Calculated properties

| formula | symmetry | system | theory | remark | result | experimental value |
|---|---|---|---|---|---|---|
| In1 Pd2 Sb1 | P-6m2 | bismuth substitutional on antimony, site fraction 1/8 | r²SCAN | - | substitution energy E<sub>sub</sub> 0.35 eV | - |
| C1 Sn1 Ti3 | P4/mbm | (100) surface plane, 8.9 Å thick | r2SCAN+SOC | - | electron work function 2.86 eV | - |
| Mg2Pt9Ag | P4/mmm | Li substituting for Mg, 1 in 4 | vdW-DF-C09 | - | density of states within about 0.4 eV of the Fermi energy 0.778 states/eV per atom | - |
| Mg8Pd2Sn3 | Cmmm | - | OFR2 | - | density of states within about 0.4 eV of the Fermi energy 0.327 states/eV per atom | - |
| As4 Ga4 S1 Zn1 | R3m | - | r2SCAN+D3(BJ)-ATM | - | hole effective mass (harmonic mean over directions) 0.171 m_0 | - |
| V3 W1 | Cmcm | (001) surface plane, 6.4 Å thick | PET-OMAD-S (machine-learned potential) | - | γ<sub>surf</sub> 2.80 J/m² | - |
| Se6 Sn2 Te1 | C2/m | - | PET-OMat-S+D3(BJ) (machine-learned potential) | - | G<sub>H</sub> 19.09 GPa; Young's modulus E in the Hill approximation 48.40 GPa; Poisson's ratio (Voigt–Reuss–Hill average) 0.268 | - |
| Nb5V | C2/m | (100) surface, 19.4 Å film | r²SCAN | - | electron work function 3.68 eV | - |
| Au2 In6 Sn1 | P-3m1 | neutral tin vacancy defect, cell size N<sub>atoms</sub> = 36 | r²SCAN | - | density of states within about 0.4 eV of the Fermi energy 0.371 states/eV per atom | - |
| In1 Pt2 Sb1 Sr1 | P2<sub>1</sub>/m | (010) surface plane, 9.0 Å thick | HSE | - | electron work function 3.83 eV | - |
| Fe1 Mn1 Ni2 | R3m | (11-20) surface plane, 6.1 Å thick | r²SCAN | - | density of states within about 0.2 eV of the Fermi energy 0.763 states/eV per atom; degree of spin polarisation around E<sub>F</sub> -68.17 %; largest single-site spin moment (m<sub>max</sub>) 4.141 μ_B | - |
| Ag2 Al5 Ni1 | R3m | zinc substitutional on silver (next to 6 Ag and 6 Al), site fraction 1/8 | GGA-PBEsol | - | substitution energy E<sub>sub</sub> 0.19 eV | - |
| In3Ga5P5As3 | Pmm2 | neutral As-on-In antisite (next to 4 P), 32-atom cell | r2SCAN-L | - | theoretical largest gap near E<sub>F</sub> 0.321 eV; theoretical HOMO-LUMO gap 0.321 eV | - |
| ceria (CeO2) | Fm-3m | W substituting for Ce, 1 in 16 | GGA-PBEsol | doubtful | largest single-site spin moment (m<sub>max</sub>) 0.410 μ_B | - |
| In2 La1 Rh1 | Cmcm | (001) surface plane, 11.9 Å thick | HISS | - | electron work function 4.01 eV | - |
| La2Ir2O7 | Fd-3m | - | HSE | - | density of states within about 0.4 eV of the Fermi energy 0.328 states/eV per atom | - |
| Ru1 Sn2 | I4/mcm | beryllium substitutional on tin, site fraction 1/16 | r²SCAN | - | substitution energy E<sub>sub</sub> 1.18 eV | - |
| Ni1 Si1 | - | slab cut parallel to the (001) plane, ~8 Å thick, outermost Ni replaced by Co | r²SCAN | - | density of states within about 0.2 eV of the Fermi energy 0.402 states/eV per atom | - |
| Al2 Se4 Zn1 | P-42m | neutral interstitial selenium, cell size N<sub>atoms</sub> = 56 | GGA-PBEsol | - | theoretical largest gap near E<sub>F</sub> 1.529 eV; theoretical HOMO-LUMO gap 1.529 eV | Al2 Se4 Zn1 (I-4): band gap 3.52 eV (at 13 K, by optical spectroscopy, on a single crystal) |
| Heusler InAu₂Dy | - | - | GGA-PBEsol | - | average volume per atom 20.5 A^3/atom | volume 20.40 Å³/atom (diffraction) |
| Ta2 W1 | P-3m1 | (10-10) surface plane, 7.9 Å thick | optB88-vdW | - | theoretical band gap 0.00 eV | - |
| Ga1 In2 P2 Sb1 | I-4m2 | (100) surface plane, 8.4 Å thick | r²SCAN | - | theoretical minimum vertical band gap 0.747 eV | - |
| K2CdSnS4 | I-42m | (001) surface, 16.8 Å film | vdW-DF-cx | - | valence band maximum below the vacuum level 5.76 eV | - |
| Ag2 Mg1 Zn1 | Fm-3m | (110) surface plane, 6.8 Å thick | r2SCAN+SOC | - | density of states within about 0.2 eV of the Fermi energy 0.390 states/eV per atom | - |
| Sc3Pd2NiSn3 | P-62m | neutral Sc vacancy, 27-atom cell | r2SCAN+SOC | - | density of states within about 0.4 eV of the Fermi energy 0.404 states/eV per atom | - |
| Pd1 S4 Sn1 | C2/m | neutral interstitial sulfur, cell size N<sub>atoms</sub> = 36 | mTASK | - | theoretical largest gap near E<sub>F</sub> 0.553 eV; theoretical HOMO-LUMO gap 0.553 eV | - |
| S4 Se2 Sn3 | - | nanosheet | r²SCAN | - | cell length a 6.452 Å; vertical distance between the top and bottom atoms 3.051 Å | - |
| Ba1 S1 Se5 Ta2 | Cm | - | r²SCAN | - | average volume per atom 30.2 A^3/atom | - |
| GeBi2Sb2Te7 | P-3m1 | Br substituting for Te (next to 3 Sb), 1 in 21 | PET-OMAD-S (machine-learned potential) | doubtful: it includes the strain energy of another functional's geometry | substitution energy E<sub>sub</sub> -0.44 eV | - |
| Hf1 S4 Sn1 | C2/m | neutral interstitial sulfur, 36-atom supercell, elemental reference states | HSE06+D3(BJ) | doubtful: it includes the strain energy of another functional's geometry | E<sub>form</sub> 0.42 eV | - |
| HfMnIr2 | Fm-3m | Rh substituting for Ir, 1 in 16 | r²SCAN | - | cell length a 6.331 Å; ⟨d<sub>NN</sub>⟩ (dopant site, 8-fold coordination) 2.737 Å; relative change in mean atomic volume -0.070 % | - |
| Cu4 Hf3 Si2 | P-62m | - | r2SCAN-L | - | average volume per atom 15.0 A^3/atom | - |